DFT results

An As-for-Si substitution (As<sub>Si</sub>) (site 6 of 8) in Hf<sub>2</sub>ZrTiSi<sub>8</sub> [Pm] (sublattice concentration 1/16) was studied in LDA, where its lattice constant a equals 7.214 Å, its lattice constant b equals 3.607 Å, its lattice constant c equals 7.319 Å, its mean distance from the doped site to its 8 nearest neighbours equals 2.680 Å and its change in volume per atom equals 0.600 %.
Within PBE+D3(BJ), Hf<sub>3</sub>ZrS<sub>7</sub>Se [P1] is found to have a lattice constant a of 3.630 Å, a lattice constant b of 6.287 Å and a lattice constant c of 12.14 Å.
Within r²SCAN, ordered ZnS<sub>0.5</sub>Se<sub>0.5</sub> [P-4m2] is found to have a lattice constant a of 3.904 Å and a lattice constant c of 5.532 Å.
A Ni-for-vanadium substitution (Ni<sub>V</sub>) in V<sub>2</sub>N<sub>3</sub> [P-3m1] (sublattice concentration 1/14) was studied in PBEsol, where its lattice constant a equals 2.779 Å, its lattice constant c equals 6.206 Å, its mean distance from the doped site to its 6 nearest neighbours equals 2.097 Å and its change in volume per atom equals 0.074 %.
Within PBEsol, a Pb-for-Bi substitution (Pb<sub>Bi</sub>) in Mg<sub>4</sub>GaBi [R-3m] (Pb doping level: 25%) is found to have a lattice constant a of 4.671 Å, a lattice constant c of 23.43 Å, a mean distance from the doped site to its 8 nearest neighbours of 2.944 Å and a change in volume per atom of -0.617 %.
Y2PF3 [Cmmm] was studied in r²SCAN, where its lattice constant a equals 7.933 Å, its lattice constant b equals 8.615 Å and its lattice constant c equals 4.193 Å.
Al substituting for Si in SiGe [P3m1] (1 in 18) was studied in PBE, where its lattice constant a equals 3.954 Å, its lattice constant c equals 6.519 Å, its mean distance from the doped site to its 4 nearest neighbours equals 2.457 Å and its change in volume per atom equals 0.600 %.
ordered Sn<sub>0.5</sub>Ge<sub>1.5</sub>Pb [I-4m2] was studied in PBEsol, where its lattice constant a equals 4.420 Å and its lattice constant c equals 18.80 Å.
GaSe [P-6m2] was studied in PBE+D3(BJ), where its lattice constant a equals 3.776 Å and its lattice constant c equals 15.86 Å. As measured, it has a = 3.755 Å.
Fe3HgC [Pm-3m] was studied in PBE, where its lattice constant a equals 3.927 Å, its density equals 10.42 g/cm³, its mean distance to the nearest neighbour equals 2.126 Å and its mean distance from Hg to its 12 nearest neighbours equals 2.777 Å.
Within PBE+D3(BJ), AlOCl [Pmmn] is found to have a lattice constant a of 3.149 Å, a lattice constant b of 3.635 Å, a lattice constant c of 7.825 Å, a density of 2.908 g/cm³, a mean distance to the nearest neighbour of 2.013 Å and a mean spacing of the layers of 7.825 Å. Measurements on AlOCl (Pmmn) find a = 3.61, b = 3.62, c = 7.67 Å (diffraction, on the paper's own axes) and a density of 2.6 g/cm³ (powder, X-ray density, X-ray diffraction).
An As-for-Te substitution (As<sub>Te</sub>) in AgTlTe [Pnma] (sublattice concentration 1/8) was studied in r²SCAN, where its lattice constant a equals 8.944 Å, its lattice constant b equals 4.823 Å, its lattice constant c equals 7.780 Å, its mean distance from the doped site to its 4 nearest neighbours equals 2.625 Å and its change in volume per atom equals -1.886 %.
Mn2Pt2SnSb [R3m] was studied in PBEsol, where its lattice constant a equals 4.326 Å and its lattice constant c equals 21.21 Å.
N substituting for O in IrO2 [P42/mnm] (1 in 16) was studied in PBEsol, where its lattice constant a equals 4.482 Å, its lattice constant c equals 3.153 Å, its mean distance from the doped site to its 3 nearest neighbours equals 1.916 Å and its change in volume per atom equals 0.021 %.
Within LDA, GeSi5 [C2/m] is found to have a lattice constant a of 14.29 Å, a lattice constant b of 3.832 Å and a lattice constant c of 9.168 Å.
Within PBE, K4ZnP2 [R-3m] is found to have a lattice constant a of 5.674 Å, a lattice constant c of 26.30 Å, a density of 1.927 g/cm³, a mean distance to the nearest neighbour of 2.850 Å and a mean distance from P to its nearest neighbour of 2.222 Å. When it is measured, a = 5.664 Å (single crystal, single-crystal X-ray diffraction).